Formula & Space group & Case & expt. & Method & Remark & Result \\
\hline
Ga$_{5}$AlN$_{6}$ & P31m, trigonal & (0001) in-plane biaxial strain of +1.5%, no out-of-plane cell relaxation & - & HSE06@PBE & - & theoretical band gap 3.08 eV \\
Zr$_{2}$HfTiO$_{8}$ & P1, triclinic & - & - & LDA & doubtful & shortest Zr nearest-neighbour distance 2.034 Å \\
Al$_{3}$P$_{2}$As & P3m1, trigonal & -0.5% axial strain in the [0001] direction & - & PET-OMAD-S+D3(BJ) (machine-learned potential) & - & mean atomic volume 20.6 A^3/atom \\
Sn3N4 & P31c & - & Sn3N4 (Fd-3m): band gap = 1.6 eV (powder, soft X-ray absorption and emission spectroscopy) & PBEsol & - & theoretical band gap 0.31 eV \\
Ga$_{2}$AlAs$_{3}$ & P3m1, trigonal & - & - & LDA & - & average distance from each atom to its closest neighbor 2.433 Å; lattice parameter along the a axis 3.978 Å; unit cell dimension c 9.737 Å; average nearest-neighbor distance at the 4-coordinate As site 2.436 Å \\
BNbC$_{2}$ & P3m1, trigonal & - & - & PBEsol & - & mean atomic volume 10.0 A^3/atom \\
NaSn$_{2}$As$_{2}$ & R$\bar{3}$m, rhombohedral & biaxially strained by -0.75% in the (0001) plane & unstrained NaSn2As2 (R-3m): band gap = 0 eV (metallic, no gap) & PBEsol & - & theoretical band gap 0.00 eV \\
hexagonal lanthanum oxide & P$\bar{3}$m1, trigonal & - & band gap = 5.8 eV (hexagonal) & PBEsol & - & theoretical band gap 3.78 eV \\
Zr$_{5}$C$_{3}$Si$_{2}$ & R$\bar{3}$m, rhombohedral & - & - & PET-OMat-S (machine-learned potential) & - & arithmetic mean of the Voigt and Reuss shear moduli 94.51 GPa; Young's modulus (Voigt–Reuss–Hill average) 235.3 GPa; elastic stiffness coefficient c$_{11}$ 266.9 GPa; elastic stiffness coefficient c$_{12}$ 89.94 GPa; elastic stiffness coefficient c$_{13}$ 100.3 GPa; elastic stiffness coefficient c$_{33}$ 270.8 GPa \\
trirutile-type lithium hexafluoromolybdate(IV) & - & - & - & PBEsol & - & magnetic moment 0.22 Bohr magnetons per atom \\
Al$_{2}$PAs & R3m, rhombohedral & - & - & HSE03 & - & theoretical band gap 1.81 eV \\
LiBi & P4/mmm, tetragonal & - & - & optB88-vdW & - & average Fermi velocity 13.04 10⁵ m/s \\
RbAu$_{3}$Se$_{2}$ & P$\bar{3}$m1, trigonal & (0001) in-plane biaxial strain of +3.6%, no out-of-plane cell relaxation & - & revPBE & - & electron effective mass 0.39 m_0 \\
InGaAlP$_{3}$ & Imm2, orthorhombic & - & - & PW91 & doubtful & electron effective mass 0.16 m_0 \\
In$_{4}$Se$_{3}$S & P3m1, trigonal & - & - & PET-OMat-S+D3(BJ) (machine-learned potential) & without LO-TO splitting & highest phonon wavenumber at q = 0 (without LO–TO splitting) 256 cm^-1 \\
Ru$_{4}$PtNi$_{3}$ & P4/mmm, tetragonal & in the unit cell of Fe$_{4}$PtNi$_{3}$ & - & PBEsol & - & N(E) within ~0.2 eV of E$_{F}$ 1.264 states/eV per atom \\